Cd1 S3 Te2 Zn4 (space group #160), at 1 GPa by HSE12s -> calculated lowest direct bandgap 1.355 eV
BaCu2S2 (space group I41/amd), -3% biaxial strain in the (001) plane, other dimensions held by HSE03 -> calculated lowest direct bandgap 2.416 eV; vs experiment: unstrained BaCu2S2 (α, Pnma): band gap = 2.3 eV
C1 Si7 (space group #121) by sX-LDA -> calculated lowest direct bandgap 0.646 eV
Mg2BrI3 (space group Pm), +3% uniaxial strain along [010] by HSE06+D3 -> calculated lowest direct bandgap 4.453 eV, E_strained − E_unstrained 3.726 meV per atom, applied uniaxial stress (σ > 0 for tension) 1.161 GPa
LiNbO2 (lithium niobite) (space group #194), -2% biaxial strain in the (10-10) plane by r²SCAN -> calculated lowest direct bandgap 1.661 eV
P1 Rh1 Te1 (space group #198) by r²SCAN -> calculated lowest direct bandgap 1.304 eV
In3PAs2 (space group I-4m2) by PBE0 -> calculated lowest direct bandgap 1.229 eV; vs experiment: In3PAs2 (alloy, F-43m): band gap = 0.7 eV (0 K, transmission edge and photoluminescence)
antiperovskite Mg3NSb by GGA-PBEsol -> calculated lowest direct bandgap 0.957 eV; vs experiment: Mg3NSb (Pm-3m): smallest direct gap = 1.3 eV (film, 295 K, optical absorption onset)